crystal  space group  case  method  remark  result  experiment
Y$_3$RhGe$_3$  P$\bar{1}$, triclinic  -  r2SCAN  -  lattice constant a 4.256 Å; b 5.780 Å; c-axis length 13.17 Å  -
V$_9$W  P2$_1$/m, monoclinic  (010) facet, d$_{slab}$ = 8.4 Å  HSE06  -  DOS within ~0.2 eV of E$_F$ 0.881 states/eV per atom  -
Ti$_2$SnPtSe$_8$  C2/m, monoclinic  freestanding sheet, 2-layer slab  r²SCAN+D3(BJ)  -  calculated E$_g$^dir 0.701 eV  -
MgZnSiO$_4$  Pmc2$_1$, orthorhombic  substitutional Cu impurity at the Mg site, substituted fraction x = 1/4  r²SCAN+D4  -  total spin magnetic moment of the cell 1 μ_B; maximum local spin moment 0.663 μ_B  -
RuPdGa$_2$  Fm$\bar{3}$m, cubic  (110) facet, d$_{slab}$ = 8.5 Å  PBEsol  -  DOS within ~0.2 eV of E$_F$ 0.501 states/eV per atom  -
Mg3HgTe3Se  R3m  -  r2SCAN  -  m$_h$* (harmonic average over directions) 0.343 mₑ; G$_H$ 14.46 GPa; VRH-averaged elastic modulus E 38.61 GPa; formation energy referenced to the P$\bar{4}$3m phases of Mg$_3$HgTe$_4$ and Mg$_3$HgSe$_4$ 9.539 meV atom⁻¹; polycrystalline Poisson's ratio ν (Hill average) 0.336; longitudinal wave speed c$_L$ in a polycrystal 3.512 km/s  -
Ga$_2$Al$_3$As$_3$Sb$_2$  Imm2, orthorhombic  neutral Al-on-Ga antisite defect (next to 4 As), supercell size: 30 atoms, reference: pure elements  r²SCAN+rVV10+SOC  doubtful: it includes the strain energy of another functional's geometry  E$_{form}$ -0.34 eV  -
NbC  P6$_3$/mmc, hexagonal  neutral C vacancy (site 1 of 2), 48-atom supercell  HSE06  -  DOS within ~0.4 eV of E$_F$ 0.328 states/eV per atom  -
Sr$_4$SbP$_2$  I$\bar{4}$2d, tetragonal  substitutional Ge impurity at the Sb site, substituted fraction x = 1/4  SevenNet-l3i5 (machine-learned potential)  -  energy of substitution 1.59 eV  -
HfAu$_5$  C2/m, monoclinic  (100) facet, d$_{slab}$ = 8.8 Å  HSE12s  -  DOS within ~0.2 eV of E$_F$ 0.364 states/eV per atom  -
Sc2PdAg  Fm-3m  (110) surface, 4.7 Å film  HSE06  -  DOS within ~0.2 eV of E$_F$ 0.749 states/eV per atom  -
Ga$_5$PAs$_2$Sb$_2$  I$\bar{4}$m2, tetragonal  (100) facet, d$_{slab}$ = 8.2 Å  HSE06  -  E$_{vac}$ − E$_{CBM}$ 3.87 eV  -
CaY3Zr2N6  C2/m  (100) surface, 21.3 Å film  MS-PBEl  -  calculated VBM–CBM gap 0.00 eV  -
LaAgF4  P4/mmm  -  PET-MAD-S 1.6 (machine-learned potential)  without LO-TO splitting  highest optical phonon frequency at Γ 364 cm-1  -
Ta$_2$AlC MAX phase  P6$_3$/mmc, hexagonal  substitutional As impurity at the Al site, substituted fraction x = 1/8  MS1  -  DOS within ~0.4 eV of E$_F$ 0.366 states/eV per atom  -
Ti$_4$Nb$_2$Mo  P$\bar{1}$, triclinic  -  BLYP  -  DOS within ~0.2 eV of E$_F$ 1.367 states/eV per atom  -
CdO  Fm-3m  C substituting for O, 1 in 16  PBEsol  doubtful: the average over energy may be far from the value at the Fermi level itself, and can even change the other way  DOS within ~0.4 eV of E$_F$ 0.257 states/eV per atom  -
Zn$_2$SnGeN$_4$  Pc, monoclinic  -  r2SCAN  -  m$_e$* 0.14 mₑ  -
Al$_3$As$_2$Sb  P6$_3$mc, hexagonal  -  PBEsol  -  m$_h$* (harmonic average over directions) 0.248 mₑ; G$_H$ 33.94 GPa; VRH-averaged elastic modulus E 86.58 GPa; elastic constant C$_{11}$ 113.6 GPa; elastic constant C$_{12}$ 43.65 GPa  -
ZrSnO$_4$  I$\bar{4}$m2, tetragonal  -  HSE06  -  volume per atom 14.0 Å³ per atom  -
Ba2TiMoO6  Fm-3m  V_Ti^× defect, 40 atoms per supercell  vdW-DF3-opt2  doubtful  DOS within ~0.4 eV of E$_F$ 0.213 states/eV per atom  -
Pt$_2$AuSn$_6$  P$\bar{3}$1m, trigonal  -  SevenNet-l3i5 (machine-learned potential)  -  G$_H$ 8.89 GPa; VRH-averaged elastic modulus E 25.65 GPa; elastic constant C$_{11}$ 81.98 GPa; elastic constant C$_{12}$ 68.35 GPa; elastic constant C$_{13}$ 72.40 GPa; elastic constant C$_{33}$ 92.27 GPa  -
Mg4Cd4Zn8AsTe15  Cm  -  r2SCAN  -  calculated maximum bandgap in the neighbourhood of the Fermi energy 1.694 eV; calculated HOMO-LUMO energy gap ΔE$_{HL}$ 0.000 eV  -
Ti$_6$CO$_2$  Pnnm, orthorhombic  (001) facet, d$_{slab}$ = 8.9 Å  HISS  doubtful: it includes the strain energy of another functional's geometry  surface energy 2.08 J/m2  -
Ga$_3$Al$_2$N$_2$P$_3$  Cm, monoclinic  (010) facet, d$_{slab}$ = 3.6 Å  HSE06  -  surface energy 0.64 J/m2  -
LiSrBi  Pnma, orthorhombic  substitutional Na impurity at the Sr site, substituted fraction x = 1/8  r2SCAN  -  lattice constant a 8.106 Å; b 4.927 Å; c-axis length 8.621 Å; average distance from the impurity site to the 16 nearest atoms 3.688 Å; volume change per atom -1.204 %  -
HgTe  F-43m  B substituting for Hg, 1 in 16  r2SCAN  -  lattice constant a 6.510 Å; average distance from the impurity site to the 4 nearest atoms 2.342 Å; volume change per atom -2.913 %  -
RuPb$_2$  I4/mcm, tetragonal  -  SevenNet-l3i5 (machine-learned potential)  -  elastic constant C$_{44}$ 13.60 GPa; Γ-point frequency of the computational cell's topmost phonon branch 161.8 cm-1; polycrystalline Poisson's ratio ν (Hill average) 0.407; longitudinal wave speed c$_L$ in a polycrystal 2.893 km/s; polycrystalline transverse sound velocity 1.143 km/s; elastic Debye temperature θ$_D$ 136.3 K  -
CdSnO3  Pnma  (001) surface, 11.0 Å film  HSE03  -  calculated E$_g$^dir 2.120 eV  bulk CdSnO3 (Pnma): band gap = 3.0 eV (powder)
Sn$_3$Ge$_3$Si  Cm, monoclinic  neutral Si vacancy (next to 1 Ge, 1 Si and 2 Sn), 42-atom supercell  r2SCAN  doubtful: a label or description may not fit the structure that was computed  average outward displacement of the defect's nearest neighbors -0.581 Å  -
ScZr2Rh4Zn  R-3m  -  PET-MAD-S 1.6 (machine-learned potential)  doubtful: the cell is unstable against strain in DFT  elastic constant C$_{11}$ 222.0 GPa; elastic constant C$_{12}$ 129.6 GPa; elastic constant C$_{13}$ 111.8 GPa; elastic constant C$_{33}$ 241.6 GPa; elastic constant C$_{44}$ 8.10 GPa  -
Ir2AlInO8  P-1  -  MACE-MPA-0 (machine-learned potential)  -  volume per atom 11.2 Å³ per atom  -